{"compound": "HfPtSi", "space_group": "F-43m", "system": "at 7.5 gigapascals", "method": "PET-MAD-S 1.6+D3(BJ) (machine-learned potential)", "atomic volume [Å³/atom]": 18, "observed": "HfPtSi (Pnma) at ambient pressure: volume 15.91 Å³/atom (diffraction)"}